According to r²SCAN+rVV10, the (110) surface of RuIrO4 in I41md (6.7 Å film) has a work function Φ of 5.9 eV.

At the PBEsol level, rocksalt InN shows a V/N of 13 Å^3/atom. Experiment gives InN (P63mc) a volume of 15.39 Å³/atom (diffraction).

According to HSE06, RbCdBiBr6 in P312 has a heat of formation of -1.2 eV atom⁻¹.

At the r²SCAN+SOC level, the (11-20) surface of Sc4InGaN2 in P-6m2 (6.4 Å film) (remark: doubtful: it includes the strain energy of another functional's geometry) shows a surface energy γ of 1.5 J m-2.

According to r²SCAN, Te substituting for Ta in Ba2LaTaO6 in R-3 (1 in 4) (remark: doubtful) has a M_tot per cell of 0.926 μ_B.

According to r²SCAN, the neutral point defect Sn(i) in monoclinic Ba3 Sn2 Zn2 in C2/m (28 atoms per supercell) has a DOS near E_F (about ±0.4 eV) of 0.539 states/eV per atom.

According to MACE-MPA-0 (machine-learned potential), the tetragonal Al1 Hf6 Mo1(100) surface in I4/mmm (11.3 Å thick film) has a surface energy γ of 1.7 J m-2.

According to PBEsol, hexagonal Ga3 Rh2 Ru1 Sc3 in P-62m has a DOS near E_F (about ±0.4 eV) of 0.714 states/eV per atom.

According to HSE06, Au substituting for Pb in RbPbAs in P63mc (1 in 8) has a calculated occupied-unoccupied gap of 0.000 eV.

According to evGW@r²SCAN, monoclinic Cs1 O2 Tl1 in C2/m has a calculated band gap E_g of 2.3 eV.

According to PBEsol, the marcasite-type OsTe2(010) surface (9.6 Å thick film) has a work function Φ of 4.8 eV.

According to BEEF-vdW, the point defect W(Ti) in tetragonal Cu4 Ga2 Mn1 Ti1 in P4/mmm (1 out of 4) has a DOS near E_F (about ±0.4 eV) of 0.391 states/eV per atom, a spin polarisation in the vicinity of the Fermi level of 2.57 %, a M_tot per cell of 15.98 μ_B and a largest single-site spin moment (m_max) of 3.553 μ_B.